Calculated properties

| Formula | Space group | Case | measured | Method | Remark | Result |
|---|---|---|---|---|---|---|
| Ni3PtO8 | P-3m1 | - | - | rev-vdW-DF2 | - | density 6.654 g/cm³; mean distance to the nearest neighbour 1.903 Å; lattice constant a 5.807 Å; lattice constant c 4.265 Å; mean distance from Ni to its 6 nearest neighbours 1.898 Å; mean distance from Pt to its 6 nearest neighbours 2.005 Å |
| Ga3Al2As4Sb | Cm | Pb_Ga (site 1 of 3), 1 of 9 replaced | - | LDA | doubtful | net spin moment of the cell 0.000 μB; largest spin moment on one atom 0.000 μB |
| Bi2Sb2STe5 | Cm | - | - | HSE06@PBE | - | calculated smallest direct gap 0.304 eV |
| platinum disulfide | P-3m1 | S_Pt (q = 0), 27-atom simulation cell, S-rich chemical potentials | - | PBE+D3(BJ) | - | formation energy 0.62 eV |
| InGa3Al2P6 | C2 | - | - | PBEsol | - | volume 21.0 Å³ per atom |
| fcc platinum | - | - | longitudinal speed of sound = 3.96 km/s (298 K), transverse speed of sound = 1.67 km/s (298 K), Debye temperature = 229 K (calorimetric, low-temperature limit) | PET-MAD-S 1.6 (machine-learned potential) | - | longitudinal speed of sound in a polycrystal 3.473 km/s; transverse speed of sound in a polycrystal 1.175 km/s; elastic Debye temperature 159.8 K |
| LaCo2Ge | R-3m | - | - | LDA | - | lattice constant a 4.042 Å; lattice constant c 14.29 Å; density 8.117 g/cm³; mean distance to the nearest neighbour 2.448 Å; shortest distance between two atoms 2.357 Å |
| In2CO(11-20) | R3m | 9.2 Å slab | - | PBEsol | - | density of states within about 0.2 eV of the Fermi level 0.221 states/eV per atom |
| PtSeTe | P3m1 | V_Te (q = 0), vs. pure elements, 27 atoms/cell | - | LDA | doubtful: it includes the strain energy of another functional's geometry | formation energy 2.50 eV |
| Na6ZnSe2S2 | Cmc21 | - | - | r2SCAN+D3(BJ) | doubtful: it includes the strain energy of another functional's geometry | formation energy -1.27 eV per atom |
| GaAlAs2 | Cm | (010) surface, 4.0 Å film | - | HSE06@PBE | - | calculated smallest direct gap 2.553 eV |
| PdRuIrNiSi8 | P2/m | - | - | LAK | doubtful: it includes the strain energy of another functional's geometry | energy of mixing from Ru2IrNiSi8 and Pd2IrNiSi8 in the P2/m structure -17.55 meV/atom |
| CaCdBr4 | C2/m | - | - | LDA | - | volume 28.6 Å³ per atom |
| aluminum nitride(110) | F-43m | 6.2 Å slab | AlN (P63mc): ionisation energy = 9.5 eV (air-exposed epitaxial film, unchanged after sputter and anneal, synchrotron ARUPS) | PBE0@PBE | - | ionization energy 7.04 eV |
| niobium disulfide | - | V_S (q = 0) in a sheet, supercell size: 36 atoms | - | PBE | - | work function 5.85 eV |
| ordered Al0.5Ga0.5F3 | R-3 | - | - | PBE | - | bulk modulus 37 GPa |
| orthorhombic PtSi | Pnma | - | formation enthalpy = -120 kJ/mol (298.15 K) | r2SCAN+rVV10 | doubtful: it includes the strain energy of another functional's geometry | formation energy -0.69 eV per atom |
| Co2SiGe | P21 | - | - | LDA | - | formation energy -0.53 eV per atom |
| WRuN2 | P3m1 | V_W (q = 0) (site 1 of 2), supercell size: 32 atoms | - | PBE | - | mean outward shift of the defect site's first shell of neighbours 0.005 Å; largest shift of a host atom 0.474 Å |
| Mn3Pt | P63/mmc | - | - | PET-OMat-S (machine-learned potential) | - | formation energy -0.21 eV per atom |
| ZrVSi(100) | P4/nmm | 7.4 Å slab | - | PBE | - | surface energy 2.46 J/m² |
| Ni2Cu3(001) | Immm | 19.0 Å slab | - | PBEsol | doubtful | spin polarisation near the Fermi level -51.02 % |
| ordered W0.5Mo0.5S2 | Pmmn | - | - | r2SCAN+rVV10 | - | hole mass (harmonic mean over directions) 0.695 m_e |
| CoIr3C | P4/mmm | - | - | LDA | - | density of states within about 0.4 eV of the Fermi level 1.130 states/eV per atom; spin polarisation near the Fermi level -16.49 %; largest spin moment on one atom 1.182 μB |
| 2H delafossite copper indium oxide | - | - | - | PBE | - | lattice constant a 3.360 Å; lattice constant c 11.68 Å |
| NiFe | Cccm | (001) surface, 8.7 Å film | - | PBE | - | surface energy 2.25 J/m² |
| In3GaSe3S | P3m1 | V_Ga (q = 0), vs. pure elements, 32 atoms/cell | - | PET-OMat-S (machine-learned potential) | doubtful: it includes the strain energy of another functional's geometry | formation energy 1.88 eV |
| MgZnAl4O8 | I-4m2 | Pb_Al, 1 of 8 replaced | - | PBE | doubtful | net spin moment of the cell 0.175 μB; largest spin moment on one atom 0.045 μB |
| Ti3CN2(10-10) | P-3m1 | 7.8 Å slab | - | revPBE | - | calculated band gap 0.00 eV |
| ZnP2 | P41212 | (001) surface, 4.6 Å film | - | PW91 | - | ionization energy 5.06 eV |
| BiSbSe3 | R3m | atomically thin sheet, thickness of 3 layers | - | PET-OMAD-S+D3(BJ) (machine-learned potential) | - | cleavage energy 0.68 J/m² |
| ordered Hf0.5Ti0.5O2 | I41/a | - | - | PBE | doubtful: it includes the strain energy of another functional's geometry | energy of mixing from HfO2 and TiO2 in the P42/nmc structure -58.48 meV/atom |